Simulation summary

trigonal BaSrHg2Sb2 [P-3m1]; SOGGA; electronic DOS in a window of about ±0.2 eV centered on the Fermi energy 0.332 states/eV per atom
hexagonal YPt2Sn [P63/mmc]; rMS-RPBEl; electronic DOS in a window of about ±0.2 eV centered on the Fermi energy 0.429 states/eV per atom
Y3Hg4Al2 [C2/m], on the lattice of Y3Zn4Al2; r2SCAN meta-GGA; electronic DOS in a window of about ±0.2 eV centered on the Fermi energy 0.452 states/eV per atom
CaIrAl4Si2 [P4/mmm]; SCAN; electronic DOS in a window of about ±0.2 eV centered on the Fermi energy 0.177 states/eV per atom
tetragonal LaSe2 [P4/nmm]; PBEsol+SOC; electronic DOS in a window of about ±0.2 eV centered on the Fermi energy 0.180 states/eV per atom
orthorhombic MnFeCo2Ni [Fmm2], +2.4% biaxial strain in the (001) plane; DFT (PBEsol); electronic DOS in a window of about ±0.2 eV centered on the Fermi energy 1.513 states/eV per atom; spin polarization P close to the Fermi level -14.17 %; maximum site-projected spin moment 2.251 μB; E_strain 14.31 meV per atom; ⟨σ∥⟩ (tension positive) 8.402 GPa
tetragonal Hf2MoPt [P4/mmm]; r2SCAN meta-GGA; electronic DOS in a window of about ±0.2 eV centered on the Fermi energy 0.668 states/eV per atom; Fermi-surface average of vF 4.260 10⁵ m/s; modulus of rigidity (Hill average) 68.62 GPa; VRH-averaged elastic modulus E 183.0 GPa; elastic stiffness constant C11 283.1 GPa; elastic stiffness constant C12 152.5 GPa
rhombohedral HfAl4C5 [R-3m], on the lattice of HfTi4C5; r2SCAN meta-GGA; electronic DOS in a window of about ±0.2 eV centered on the Fermi energy 0.482 states/eV per atom
cubic TaCo2Al [Fm-3m]; DFT (PBEsol); electronic DOS in a window of about ±0.2 eV centered on the Fermi energy 0.423 states/eV per atom; Fermi-surface average of vF 2.911 10⁵ m/s; spin polarization P close to the Fermi level 19.05 %; maximum site-projected spin moment 0.973 μB; vs expt.: ordered moment 0.75 μB (for Co)
Ca5Au4Ga [P4/mmm], on the lattice of Ca5Au4Mg; LDA (VWN) (remark: doubtful); electronic DOS in a window of about ±0.2 eV centered on the Fermi energy 0.736 states/eV per atom
monoclinic NiGe [C2/m], +1% biaxial strain in the (001) plane; DFT (PBEsol); electronic DOS in a window of about ±0.2 eV centered on the Fermi energy 0.397 states/eV per atom; E_strain 2.083 meV per atom; ⟨σ∥⟩ (tension positive) 2.534 GPa
tetragonal Ni3Pt4Cu [P4/mmm], +3% uniaxial strain along [001], other dimensions held; DFT (PBEsol); electronic DOS in a window of about ±0.2 eV centered on the Fermi energy 1.395 states/eV per atom; spin polarization P close to the Fermi level -47.52 %; maximum site-projected spin moment 0.718 μB; magnetocrystalline anisotropy energy (positive for an easy axis) 0.179 meV per atom; volumetric magnetocrystalline anisotropy Kmc (positive for easy axis, negative for easy plane) 2.157 MJ/m³; orbital magnetic moment of the most magnetic element 0.020 μB